According to PET-OMat-S+D3(BJ) (machine-learned potential), monoclinic gallium telluride (space group C2/m) (+4.5% axial strain in the [010] direction) has a cell volume per atom of 30.2 Å³ per atom. Experimentally, unstrained GaTe (C2/m) has a volume of 29.94 Å³/atom (diffraction).
According to vdW-DF2, HfZrS3Te (space group Cm) has a cell volume per atom of 27.8 Å³ per atom.
At the TM level, Cs2KCu3As2 (cesium potassium copper arsenide) (space group R-3m) shows a cell volume per atom of 27.7 Å³ per atom.
According to HISS+SOC, AsIn5NP3 (space group Imm2) (-1% axial strain in the [100] direction) has a cell volume per atom of 23.2 Å³ per atom.
At the DFT-PBEsol level, zinc-blende BP (space group F-43m) (-1% uniaxial strain along [110]) shows a cell volume per atom of 11.5 Å³ per atom. When unstrained BP (F-43m) is measured, the volume is 11.77 Å³/atom (diffraction).
At the DFT-r2SCAN level, Ag2BrF4Na3 (space group Cm) shows a cell volume per atom of 16.0 Å³ per atom.
According to DFT-PBEsol, Na2O6TeTi (space group R3) ((0001) in-plane biaxial strain of -2.4%) has a cell volume per atom of 12.1 Å³ per atom.
At the PET-OMAD-S (machine-learned potential) level, MnCo (space group Pmma) (at 2 GPa) shows a cell volume per atom of 9.9 Å³ per atom.
At the DFT-r2SCAN level, Pb2AlTaO6 (lead aluminum tantalum oxide) (space group Fm-3m) ((001) in-plane biaxial strain of -2%) shows a cell volume per atom of 11.9 Å³ per atom.
At the DFT-PBEsol level, intermetallic HfZr2Cu (space group P4/mmm) ((001) in-plane biaxial strain of -0.8%) shows a cell volume per atom of 19.2 Å³ per atom.
According to DFT-r2SCAN, intermetallic YMo2Al4 (space group I4/mmm) has a cell volume per atom of 17.2 Å³ per atom.
According to PBEsol+D3, CuLa2LiO2S2 (space group P-4m2) has a cell volume per atom of 16.1 Å³ per atom.
According to r2SCAN+rVV10, vanadium disulfide (space group R-3m) has a cell volume per atom of 18.0 Å³ per atom.
According to DFT-HSE06, CaSr2InO (calcium strontium indium oxide) (space group P4/mmm) has a cell volume per atom of 26.7 Å³ per atom.
According to LDA+SOC, Cs2K2BeAs2 (space group R-3m) has a cell volume per atom of 35.5 Å³ per atom.
According to HSE06+D3(BJ), InGaTe3 (indium gallium telluride) (space group Cmc2_1) has a cell volume per atom of 30.3 Å³ per atom.